When BeBr2 (Ibam) is calculated with r2SCAN+rVV10, the volume is 26 Å³/atom. Measurements on it find a volume of 26.77 Å³/atom (diffraction).

When ReCl3 (R-3m) is calculated with B3LYP (remark: it relaxed far from the starting structure), the lattice constant a is 10.490 Å and the c lattice constant is 35.943 Å. In the lab, it shows a = 10.33, c = 20.36 Å (diffraction).

When CsSmCdSe3 (Cmcm) is calculated with RPBE, the ΔHf is -1.3 eV per atom.

We ran MS2 on YGa (Cmcm) and found that its magnetic moment per atom is 0.0 Bohr magnetons per atom.

We ran r2SCAN0 on CaTe2O5 (P2_1/c) and found that its volume is 17 Å³/atom. Experiment gives it a volume of 16.87 Å³/atom (293 K, diffraction).

When MgZn2-type ScOs2 is calculated with BLYP, the local spin moment on Os is 0.00 Bohr magnetons.

We ran r2SCANh on hexagonal CrH (P63/mmc) and found that its volume is 9 Å³/atom.

We ran revPBE on bixbyite In2O3 (Ia-3) and found that its G_iso is 55.1 GPa, its polycrystalline elastic modulus E is 145 GPa, its orientation-averaged Poisson's ratio is 0.319, its elastic modulus C11 is 211 GPa, its elastic modulus C12 is 95.3 GPa and its elastic modulus C13 is 95.3 GPa. Experimentally, In2O3 (phase not stated) has a Young's modulus of 160.03 GPa (film, 298 K, crystallised by plasma bombardment at -800 V bias, on glass, 30 nm indentation depth, nanoindentation).

We ran HSEsol on scheelite-type KIO4 and found that its calculated direct gap Eg^dir is 4.54 eV.

When AlOCl (Pmmn) is calculated with HSE06+D3, the ΔHf is -2.6 eV per atom. Experimentally, AlOCl (Pmmn) has a formation enthalpy of -794.8 kJ/mol (powder, 298 K, solution calorimetry).

We ran DFT (PBE) on H3PO4 (P2_1/c) and found that its lattice constant a is 6.007 Å, its lattice parameter b is 4.836 Å, its c lattice constant is 12.752 Å and its lattice parameter β is 96.86 degrees.

We ran r2SCANh on orthorhombic GdFeO3 and found that its ΔHf is -2.8 eV per atom. As measured, it has a formation enthalpy of -2.82 eV/atom (298.15 K, solid-state electrochemical cells and DSC).

We ran DFT (PBEsol) on alpha-BiFeO3 and found that its G_iso is 36.5 GPa, its polycrystalline elastic modulus E is 99.1 GPa, its orientation-averaged Poisson's ratio is 0.356, its elastic modulus C11 is 222 GPa, its elastic modulus C12 is 135 GPa and its elastic modulus C13 is 59.5 GPa. Experimentally, it has a C11 of 215 GPa (by acoustic pump-probe spectroscopy, on a single crystal).

When hcp Sc (P63/mmc) is calculated with B3LYP, the G_iso is 37.5 GPa, the polycrystalline elastic modulus E is 92.5 GPa, the orientation-averaged Poisson's ratio is 0.234, the elastic modulus C11 is 109 GPa, the elastic modulus C12 is 46.2 GPa and the elastic modulus C13 is 20.6 GPa. Experimentally, Sc (P63/mmc) has a shear modulus of 29.4 GPa (298 K), a Young's modulus of 74.4 GPa (CRC handbook value), a Poisson's ratio of 0.279 (hcp, α, 298 K), a C11 of 99.3 GPa (hcp, single crystal, 298 K), a C12 of 39.7 GPa (single crystal) and a C13 of 29.4 GPa (single crystal).

We ran OFR2 on chalcopyrite AgAlS2 and found that its lattice constant a is 5.683 Å and its c lattice constant is 10.334 Å. In experiments on it, a = 5.707, c = 10.28 Å (chalcopyrite, 298 K).

We ran PBE+D3 on hcp Co and found that its bulk modulus is 234 GPa. Experiment gives it a bulk modulus of 186 GPa (298 K).

We ran DFT (PBE) on alpha-MnMoO4 and found that its volume is 14 Å³/atom. When it is measured, the volume is 14.23 Å³/atom (diffraction).

We ran PBEsol, at 300 K with vibrations, on the crystal relaxed again in that on orthorhombic OsB2 and found that its volume is 9 Å³/atom. As measured, it has a volume of 9.18 Å³/atom (diffraction).

We ran DFT (PBEsol) on otavite (CdCO3) (R-3c) and found that its elastic modulus C33 is 102 GPa, its elastic modulus C44 is 33.9 GPa and its elastic modulus C66 is 44.3 GPa.

We ran r2SCAN meta-GGA on α-Sr and found that its elastic modulus C33 is 14.5 GPa, its elastic modulus C44 is 7.4 GPa and its elastic modulus C66 is 7.4 GPa. As measured, it has a C44 of 9.9 GPa (from measured phonon spectra).

We ran LAK on rock-salt YbS (Fm-3m) (remark: the same as without the splitting, since it is a metal in LAK) and found that its highest Γ-point phonon frequency including LO-TO splitting is 212 cm⁻¹. When it is measured, the zone-centre LO phonon is 276 cm⁻¹ (77 K, IR).

When ferroelectric LiNbO3 (R3c) is calculated with r2SCAN meta-GGA, the energy required to separate the solid into free neutral atoms is 6.10 eV per atom.

When β-CdP2 (P4_32_12) is calculated with DFT (PBEsol), the static relative permittivity is 12.

We ran HSE06 hybrid DFT on K2Si2O5 (Cc) and found that its calculated direct gap Eg^dir is 6.10 eV.